DFT results

SevenNet-0 (machine-learned potential) predicts that SiGeO4 [Pnc2, orthorhombic] has a volume of 8.6 Å³/atom.
PET-OMat-S (machine-learned potential) predicts that InWO3 [Pm-3m] (started as Pm-3m) has a volume of 13.5 Å³/atom.
DFT-PBEsol gives ZrS2 [P42/nmc] a volume of 20.0 Å³/atom.
DFT-PBE predicts that Li3SrAlTe4 [P-43m] (-1% biaxial strain in the (001) plane) has a volume of 31.5 Å³/atom.
DFT-PBE predicts that antifluorite Li2Se has a volume of 18.1 Å³/atom. In experiments on it, the volume is 18.05 Å³/atom (diffraction).
DFT-PBEsol predicts that PdNiGeSi [P4mm, tetragonal] (biaxially strained by +1.6% in the (100) plane) has a volume of 13.5 Å³/atom.
DFT-PBEsol predicts that ZrCu [P4/nmm, tetragonal] has a volume of 16.9 Å³/atom.
DFT-r2SCAN predicts that fcc Ir [Fm-3m] has a volume of 14.3 Å³/atom. When it is measured, the volume is 14.15 Å³/atom (diffraction).
DFT-PBEsol predicts that MoWO5 [Amm2, orthorhombic] has a volume of 13.1 Å³/atom.
DFT-PBEsol predicts that Ba2TiTaO6 [P4/mmm, tetragonal] (+0.8% [001] uniaxial strain) has a volume of 13.2 Å³/atom.
MACE-MPA-0 (machine-learned potential) gives Si2C3 [Imma, orthorhombic] (at 9 gigapascals) (remark: doubtful: it relaxed to a cell whose proportions differ from the given one's by over 8%) a volume of 8.8 Å³/atom.
GFN1-xTB (tight binding) predicts that GaP [R-3m, rhombohedral] has a volume of 23.6 Å³/atom. Measurements on GaP (F-43m) find a volume of 20.24 Å³/atom (diffraction).
GFN1-xTB (tight binding) predicts that wurtzite AlP has a volume of 21.5 Å³/atom.
DFT-PBEsol predicts that Li2NbTaSe6 [R-3, rhombohedral] has a volume of 21.0 Å³/atom.
MACE-MPA-0 (machine-learned potential) gives Pb2TiSnO6 [Pmm2, orthorhombic] (biaxially strained by +1% in the (100) plane) a volume of 13.9 Å³/atom.
Stillinger-Weber (force field) gives wurtzite HgTe [P63mc, hexagonal] (biaxially strained by +1.5% in the (11-20) plane) a volume of 34.2 Å³/atom. Measurements on unstrained HgTe (F-43m) find a volume of 34.01 Å³/atom (diffraction).
vdW-DF predicts that PbSnO3 [P4mm, tetragonal] has a volume of 15.3 Å³/atom. Experiment gives PbSnO3 (Fd-3m) a volume of 15.39 Å³/atom (diffraction).
DFT-PBE gives LaSH [P4/nmm] a volume of 18.2 Å³/atom.
DFT-PBE predicts that Co2AlPb2 [P-3m1, trigonal] (biaxially strained by +2% in the (0001) plane) has a volume of 20.3 Å³/atom.
DFT-PBE gives cubic double perovskite Ba2YNbO6 (biaxially strained by -1.5% in the (110) plane) a volume of 15.1 Å³/atom. In the lab, unstrained Ba2YNbO6 (Fm-3m) shows a volume of 14.99 Å³/atom (diffraction).
LAK gives B20 CoSi [P213] a volume of 10.7 Å³/atom.
DFT-PBEsol gives PbFCl [P63/mmc, hexagonal] (+1% [0001] uniaxial strain) a volume of 20.5 Å³/atom. As measured, unstrained PbFCl (P4/nmm) has a volume of 20.32 Å³/atom (diffraction).
MACE-MPA-0 (machine-learned potential) gives Ir2PtCuAl8 [C222] a volume of 15.7 Å³/atom.
DFT-PBEsol predicts that simple cubic As has a volume of 19.6 Å³/atom. In the lab, As (R-3m) shows a volume of 21.33 Å³/atom (78 K, diffraction).
PET-OMat-S (machine-learned potential) predicts that rock-salt HgS [Fm-3m, cubic] (at 2 gigapascals) has a volume of 21.1 Å³/atom. In experiments on HgS (F-43m) at ambient pressure, the volume is 25.05 Å³/atom (diffraction).
GFN1-xTB (tight binding) predicts that HfTi3O8 [P2/m, monoclinic] has a volume of 9.8 Å³/atom.
MACE-MPA-0 (machine-learned potential) gives TaSiC2 [P3m1, trigonal] a volume of 12.6 Å³/atom.
SevenNet-0 (machine-learned potential) predicts that Sc2InN3 [C2/m, monoclinic] (biaxially strained by -0.8% in the (001) plane) has a volume of 11.8 Å³/atom.
PBE+D3(BJ) gives Ga4TeSe2S [P3m1, trigonal] a volume of 25.3 Å³/atom.
SevenNet-0 (machine-learned potential) gives Ga4Al2P3As3 [P-4m2, tetragonal] a volume of 22.2 Å³/atom.
WC predicts that FeNi3CuAl3 [P4mm] has a volume of 11.5 Å³/atom.
DFT-r2SCAN predicts that ZrTi3NbN5 [I4mm] (+1.5% biaxial strain in the (001) plane) has a volume of 10.6 Å³/atom.